We ran SCAN+rVV10 on MgTa₂O₆ in P4₂/mnm (biaxially strained by -1.5% in the (001) plane) and found that its orientationally averaged effective hole mass (harmonic average) is 1.825 mₑ. When NiGeO3 in R-3 (on the lattice of NiTiO3) is calculated with DFT-HSE06 (remark: doubtful: two programs disagree under PBEsol), the calculated energy gap is 4.39 eV. When Zr3TiSe8 in Cmmm (+3% uniaxial strain along [010], other dimensions held) is calculated with DFT-HSE06, the calculated lowest direct bandgap is 0.647 eV, the strain energy per atom is 9.885 meV atom⁻¹ and the uniaxial tensile stress (negative in compression) is 4.056 GPa. We ran MACE-MPA-0 (machine-learned potential) on Gd2SbO2 in I4/mmm and found that its E_f is -2.77 eV per atom. When Cu₄Fe₃Ni in P-4m2 is calculated with DFT-HSE06, the cell volume per atom is 12.3 Å³ per atom. We ran DFT-PBEsol on Fe3Zn in R-3m (no spin) and found that its cell volume per atom is 10.6 Å³ per atom. We ran DFT-HSE06 on GdCoPb5 in P4/mmm (on the lattice of GdCoIn5) and found that its calculated energy gap is 0.00 eV. In experiments on unstrained BaNiO3 (P63/mmc), a = 5.629, c = 4.811 Å (diffraction). When 2H-BaNiO3 in P63/mmc (-1% biaxial strain in the (11-20) plane) is calculated with DFT-HSE06, the unit-cell edge length a is 5.610 Å, the c is 4.731 Å, the calculated density is 6.235 g/cm³, the avg. NN distance r_NN is 2.044 Å, the minimum first-shell distance around Ni is 1.854 Å and the first-shell Ni bond distance (max.) is 1.854 Å. We ran DFT-PBEsol on Li₂LaNi in Cmcm and found that its electronic density of states near the Fermi level (within about 0.2 eV) is 0.641 states/eV per atom. When MgZrCoIn in F-43m (with the lattice vectors of MgZrIrIn) is calculated with r2SCAN+rVV10, the calculated lowest direct bandgap is 1.083 eV. When wolframite-type NiMoO4 in P2/c (at 5 GPa) is calculated with DFT-HSE06, the first-shell Mo bond distance (max.) is 2.132 Å and the volumetric strain is -2.812 %. We ran BEEF-vdW on Zr₅TaSi₄ in P4/m and found that its electronic density of states near the Fermi level (within about 0.2 eV) is 0.638 states/eV per atom.